Calculated properties

* Si2CGe [No. 156], point defect Ga_Si (3-fold site), substitution level 1/18: r2SCAN unit-cell edge length a 3.451 Å, lattice parameter c 5.920 Å, ⟨d_NN⟩ (dopant site, 3-fold coordination) 2.217 Å, atomic volume change ΔΩ/Ω_0 0.442 %
* zinc blende ZnSe: PBEsol unit-cell edge length a 5.637 Å [measured: a = 5.67 Å (298 K)]
* MgZn3O4 [P3m1]: PBEsol unit-cell edge length a 3.247 Å, lattice parameter c 10.35 Å
* IrCoCl6, point defect In_Ir in a sheet, substitution level 1/4: PBE unit-cell edge length a 6.028 Å, thickness between the outermost atoms 2.763 Å, ⟨d_NN⟩ (dopant site, 6-fold coordination) 2.545 Å, areal strain based on area per atom 2.203 %
* In2SeS [P3m1]: PBE+D3(BJ) unit-cell edge length a 3.959 Å, lattice parameter c 32.68 Å, ρ_calc 5.102 g cm⁻³, average distance from each atom to its closest neighbor 2.598 Å, average interlayer spacing 8.170 Å
* GaInS3 [No. 12]: r2SCAN unit-cell edge length a 16.46 Å, lattice parameter b 3.774 Å, lattice parameter c 7.188 Å, ρ_calc 4.268 g cm⁻³, average distance from each atom to its closest neighbor 2.339 Å, conventional unit cell angle β 101.9 degrees
* FeIrCe2Si2 [No. 115]: PBEsol unit-cell edge length a 4.024 Å, lattice parameter c 6.833 Å, ρ_calc 8.770 g cm⁻³, average distance from each atom to its closest neighbor 2.590 Å, mean nearest-neighbour (NN) distance of iridium for a coordination number of 4 2.386 Å
* InVC2 [R3m]: PBEsol unit-cell edge length a 3.404 Å, lattice parameter c 16.30 Å
* Hf2SSeTe2 [No. 8], point defect Cl_S (site 2 of 2), substitution level 1/4: PBE+D3(BJ) unit-cell edge length a 26.36 Å, lattice parameter b 3.765 Å, lattice parameter c 6.510 Å, ⟨d_NN⟩ (dopant site, 3-fold coordination) 2.652 Å, atomic volume change ΔΩ/Ω_0 0.139 %
* Ge2InSbTe5 [P3m1], B substituting for Ge (site 1 of 2), 1 in 8: rVV10 unit-cell edge length a 4.302 Å, lattice parameter c 17.61 Å, ⟨d_NN⟩ (dopant site, 3-fold coordination) 2.226 Å, atomic volume change ΔΩ/Ω_0 -0.490 %
* SnSi5C3Ge3 [No. 6], point defect Al_Si (site 3 of 5), 20% Al-doped: PBE unit-cell edge length a 6.449 Å, lattice parameter b 3.446 Å, lattice parameter c 8.861 Å, ⟨d_NN⟩ (dopant site, 2-fold coordination) 2.060 Å, atomic volume change ΔΩ/Ω_0 0.473 %
* Ge2Si2C [No. 8], point defect Sb_Ge (next to 4 Ge), substitution level 1/12: PBE unit-cell edge length a 6.364 Å, lattice parameter b 3.668 Å, lattice parameter c 15.50 Å, ⟨d_NN⟩ (dopant site, 4-fold coordination) 2.579 Å, atomic volume change ΔΩ/Ω_0 1.821 %
* HgAgAsS3 [No. 9]: r2SCAN unit-cell edge length a 6.697 Å, lattice parameter b 11.34 Å, lattice parameter c 7.844 Å, conventional unit cell angle β 114.0 degrees [measured: a = 6.643, c = 7.732 Å (X-ray diffraction, on the paper's own axes)]
* BaTi2Sb2S [P4/mmm]: PBEsol unit-cell edge length a 4.675 Å, lattice parameter c 6.494 Å
* ZrSiC2 [No. 186]: PBEsol unit-cell edge length a 3.283 Å, lattice parameter c 11.22 Å
* SiO2 [P6322]: PBEsol unit-cell edge length a 5.058 Å, lattice parameter c 8.602 Å [measured: a = 5.01 Å (β-tridymite (intermediate))]